Computed values

Li$_2$CuHfO$_4$ (space group I-4m2, no. 119) was studied in r²SCAN, where its average volume per atom equals 9.7 Å³/atom.
Experiment gives Cs3As (P63cm) a volume of 46.77 Å³/atom (293 K, diffraction). Within r2SCAN+rVV10, Cs$_3$As (space group Im-3, no. 204) is found to have an average volume per atom of 71.4 Å³/atom.
Y$_2$BiO$_2$ (space group I4/mmm, no. 139) was studied in r²SCAN, where its average volume per atom equals 20.2 Å³/atom.
K$_3$SbO$_4$ (space group I-42m, no. 121) was studied in GGA-PBE, where its average volume per atom equals 22.8 Å³/atom.
LiBaMg (space group Cmcm, no. 63) was studied in r²SCAN, where its average volume per atom equals 34.4 Å³/atom.
Experiment gives AgBi3S5 (C2/m) a volume of 24.46 Å³/atom (diffraction). Within r²SCAN, AgBi3S5 (space group C2/m) is found to have an average volume per atom of 25.0 Å³/atom.
Li$_2$BeCl$_4$ (space group P-42m, no. 111) was studied in r2SCANh, where its average volume per atom equals 21.0 Å³/atom.
Within r²SCAN, NbMn2Si2 (space group I4/mmm) is found to have an average volume per atom of 13.7 Å³/atom.
Within r²SCAN, zinc-blende MgSe (space group F-43m, no. 216) is found to have an average volume per atom of 26.3 Å³/atom.
Within r2SCAN+D4, Ge2Sb2Te4Se (space group P-3m1) is found to have an average volume per atom of 30.4 Å³/atom.
Within GGA-PBE, Ti5Rh (space group C2/m) is found to have an average volume per atom of 16.3 Å³/atom.
CaNi(CN)2 (space group R3m) was studied in r2SCAN+rVV10, where its average volume per atom equals 12.9 Å³/atom.